First-principles data

According to r2SCAN meta-GGA, Sn$_{6}$Ni$_{3}$CoY (Cm) (biaxially strained by -1% in the (001) plane) has a DOS within ~0.4 eV of E$_{F}$ of 0.533 states/eV per atom, a ΔE vs. the undeformed cell of 1.117 meV/atom and a half-trace of the in-plane stress tensor (compression negative) of -0.938 GPa.
At the r2SCAN meta-GGA level, GaAlCs$_{2}$C$_{4}$O$_{12}$ (P-1) (uniaxial [100] strain of +2%, laterally clamped) shows an absorption edge at α = 10 μm⁻¹ of 5.851 eV, a R(589 nm) of 6.320 %, a refractive index at a wavelength of 589 nm of 1.672, a 589 nm extinction coefficient of 0.000, a refractive index at a wavelength of 193 nm of 1.977 and a 193 nm extinction coefficient of 0.275.
According to DFT (PBEsol), Pd$_{3}$Y$_{2}$Mg (P4/mmm) (remark: doubtful: the k-mesh, or the interpolation on it, may be too coarse) has a DOS within ~0.2 eV of E$_{F}$ of 0.478 states/eV per atom.
According to v2-sregTM, InPtTi (P-62m) has a net magnetization of 0.13 μ_B/atom.
At the HSE06+D3 level, SnTiBr6 (C2/m) shows a calculated minimum direct energy gap of 1.437 eV, a Hill shear modulus of 8.82 GPa, a Hill-averaged Young's modulus of 22.20 GPa and a ν$_{H}$ of 0.258.
At the r2SCAN meta-GGA level, GaZn$_{2}$Pd$_{4}$Mg (P4/mmm) shows a unit-cell parameter a of 4.104 Å, a lattice constant c of 6.869 Å, a density of 9.337 g/cm^3 and a ⟨d$_{NN}$⟩ of 2.655 Å.
According to rev-vdW-DF2, Sn$_{4}$HfSe$_{10}$ (P-3m1) has a hole effective mass (harmonic mean over directions) of 0.588 m_0.
At the HSEsol level, SiP$_{2}$ (Pa-3) (with the lattice vectors of GeP$_{2}$) shows a DOS within ~0.4 eV of E$_{F}$ of 0.107 states/eV per atom.
At the r2SCAN meta-GGA level, C$_{36}$H$_{30}$Te$_{6}$ (P-1) shows a calculated minimum direct energy gap of 1.208 eV.
At the r2SCAN meta-GGA level, IrCr$_{8}$ (I4/mmm) shows a unit-cell parameter a of 8.590 Å, a lattice constant c of 2.842 Å, a density of 9.631 g/cm^3, a ⟨d$_{NN}$⟩ of 2.395 Å, a shortest Ir–neighbor distance in the first coordination shell of 2.564 Å and a maximum first-shell bond length around iridium of 2.884 Å.
According to rev-vdW-DF2, matlockite-type BiOBr (biaxially strained by -3% in the (001) plane) has an absorption edge at α = 10 μm⁻¹ of 3.455 eV, a R(589 nm) of 23.46 %, a refractive index at a wavelength of 589 nm of 2.879, a 589 nm extinction coefficient of 0.000, a refractive index at a wavelength of 193 nm of 1.589 and a 193 nm extinction coefficient of 2.255. Experiment gives BiOBr (layered BiOBr, P4/nmm) a refractive index of 2.2 (nanostructure, at 1550 nm, in the basal plane, spectral ellipsometry).
According to r2SCAN meta-GGA, NiZr$_{3}$O (Cmcm) has a maximum first-shell bond length around zirconium of 2.312 Å.
According to AM05, Ti$_{3}$LiO$_{6}$ (Cm) has a calculated energy gap of 0.00 eV.
At the HSE06 hybrid DFT level, Al$_{3}$CuSc$_{2}$ (P3m1) shows a lowest zone-center optical phonon frequency (negative if imaginary) of 132.1 cm^-1.
At the DFT-LDA level, PdFeCo$_{2}$ (P4/nmm) shows a formation energy per atom of 0.05 eV atom⁻¹.
According to r2SCAN meta-GGA, Ni$_{5}$TiAs (P4/mmm) has a unit-cell parameter a of 3.622 Å, a lattice constant c of 6.537 Å, a density of 8.059 g/cm^3 and a ⟨d$_{NN}$⟩ of 2.402 Å.
According to r2SCAN meta-GGA, AgCaTeF (P4/nmm) (uniaxial strain ε = -1% along [001]) has a calculated minimum direct energy gap of 1.855 eV.
At the MACE-MPA-0 (machine-learned potential) level, ZrNa$_{2}$SeO$_{6}$ (R-3) shows a C$_{44}$ of 54.14 GPa, a ν$_{H}$ of 0.294, a longitudinal acoustic velocity (polycrystalline average) of 7.045 km s⁻¹, a transverse wave speed c$_{T}$ in a polycrystalline solid of 3.806 km s⁻¹ and a θ$_{D}$ from elastic constants of 557.9 K.
At the TM level, Al$_{2}$In$_{6}$O (Fm-3m) (with the lattice vectors of Y$_{6}$Al$_{2}$O) shows a DOS within ~0.2 eV of E$_{F}$ of 0.474 states/eV per atom.
According to r2SCAN meta-GGA, NaCsBr$_{2}$ (P4/nmm) (under biaxial strain of +1.5% in the (001) plane, other dimensions fixed) (remark: doubtful) has a hole effective mass (harmonic mean over directions) of 1.486 m_0.
At the r²SCAN+D3(BJ)+SOC level, TaScS$_{4}$ (P2/m) shows a calculated minimum direct energy gap of 0.401 eV.
At the MACE-MPA-0 (machine-learned potential) level, Ni$_{3}$Pd$_{2}$PtFe$_{4}$ (P4mm) shows a C$_{44}$ of 101.9 GPa, a ν$_{H}$ of 0.328, a longitudinal acoustic velocity (polycrystalline average) of 5.151 km s⁻¹, a transverse wave speed c$_{T}$ in a polycrystalline solid of 2.606 km s⁻¹ and a θ$_{D}$ from elastic constants of 370.3 K.
According to DFT (PBEsol), YAu$_{5}$S$_{4}$ (P-1) (remark: doubtful) has an electron effective mass of 0.43 m_0.
At the HSE06+D3(BJ) level, MoV$_{2}$Te$_{6}$ (C2/m) (uniaxial strain ε = +0.75% along [100]) shows a calculated energy gap of 0.00 eV.
According to HISS, In$_{3}$Cu$_{4}$Ni$_{4}$Co (P3m1) (at 3 GPa) has a DOS within ~0.4 eV of E$_{F}$ of 0.281 states/eV per atom, a spin polarization P close to the Fermi level of -7.40 % and a largest atomic spin magnetic moment of 2.059 μ_B.
At the SG4 level, Sn$_{2}$GaAlCa$_{2}$H$_{2}$ (P3m1) (remark: doubtful: it includes the strain energy of another functional's geometry) shows a formation energy per atom of -0.39 eV atom⁻¹.
According to vdW-DF2, GaInTi$_{2}$ (P4/mmm) has a K$_{0}$ of 87 GPa.
At the r2SCAN meta-GGA level, Pb$_{4}$Hg$_{2}$SeTe$_{5}$ (P3m1) (remark: without LO-TO splitting) shows a highest phonon wavenumber at q = 0 (without LO–TO splitting) of 138 cm^-1.
At the HSE06 hybrid DFT level, ZnBa$_{3}$As$_{2}$O (P4/mmm) (at 0.5 GPa) shows an average volume per atom of 32.9 A^3/atom.
According to DFT (PBEsol), SnV$_{6}$Ge (Pm-3) has an average volume per atom of 13.9 A^3/atom.
According to DFT (PBEsol), SnZn$_{2}$Ba$_{2}$ (C2/c) (remark: without LO-TO splitting) has a highest phonon wavenumber at q = 0 (without LO–TO splitting) of 135 cm^-1.
At the DD-RSH-CAM level, NbLi$_{3}$O$_{4}$ (I-43m) shows a calculated minimum direct energy gap of 7.298 eV.